Calculated properties

formula, symmetry, case, method, remark, highest phonon wavenumber at q = 0 (without LO–TO splitting) [cm-1], experiment
TiTaCu, #129, under 6 GPa pressure, HISS, without LO-TO splitting, 275, -
Zn2Ge2Bi3As, #5, -, PET-OMAD-S (machine-learned potential), without LO-TO splitting, 233, -
Ca3AuSn2, #123, -, SevenNet-l3i5 (machine-learned potential), without LO-TO splitting, 165, -
Ga5AlP2As4, R3, "+3.6% uniaxial strain along [1-100], other dimensions held", HSE06, without LO-TO splitting, 399, -
ZrNbAl4, #216, -0.5% biaxial strain parallel to (001), PBEsol, without LO-TO splitting, 530, -
Ta2Ru, #139, -, HSE06, without LO-TO splitting, 216, -
Ga4NP2Bi, #25, -, PBEsol, without LO-TO splitting, 421, -
Mg2NbPd3, #123, -1% biaxial strain parallel to (100), r2SCAN, without LO-TO splitting, 301, -
PbMnF6, #148, -, MACE-MPA-0 (machine-learned potential), without LO-TO splitting, 531, -
zinc-blende ZnO, -, -, r2SCAN, without LO-TO splitting, 390, "ZnO (P63mc): highest zone-centre phonon = 551.7 cm⁻¹ (single crystal, 10 K, inelastic neutron scattering)"
In3Al2P4Sb, Imm2, -1.6% uniaxial strain along [100], SevenNet-0 (machine-learned potential), without LO-TO splitting, 379, -
ordered Cd0.5Zn0.5S0.5Se0.5, #160, -, PBEsol, without LO-TO splitting, 300, -
B2Al4P5As, P3m1, -, PET-OMAD-S (machine-learned potential), without LO-TO splitting, 699, -
Mg5GaSn, #123, -, PET-OMAD-S (machine-learned potential), without LO-TO splitting, 261, -
ScZrRuPt, #216, -, r2SCAN, without LO-TO splitting, 244, -
alpha-GaN, -, [1-100]–[11-20] shear strain: +2.25%, HISS, without LO-TO splitting, 745, "unstrained GaN (P63mc): highest zone-centre phonon = 692 cm⁻¹ (300 K, inelastic x-ray scattering)"
Zr4Al, #87, -, HISS, without LO-TO splitting, 237, -
Sc2Zn2Sn, Cmmm, -, PET-OMat-S (machine-learned potential), without LO-TO splitting, 241, -
MoAs, #194, -, PET-OMat-S (machine-learned potential), without LO-TO splitting, 293, -
ordered Mg0.25Cd0.75Se0.25Te0.75, #25, "ε_[010] = +1%, uniaxial", r2SCAN, without LO-TO splitting, 263, -
SrLaNi2Sb2, #164, -, SevenNet-l3i5 (machine-learned potential), without LO-TO splitting, 172, -
Cu3SbS4, #215, "ε_[111] = +2.4%, uniaxial", PBEsol, without LO-TO splitting, 308, "Cu3SbS4 (I-42m): highest zone-centre phonon = 340 cm⁻¹ (nanostructure, micro-Raman)"
NiB2, P63/mmc, -, HSEsol, without LO-TO splitting, 659, -
Ca2ScIO6, #146, -, HSE06, without LO-TO splitting, 692, -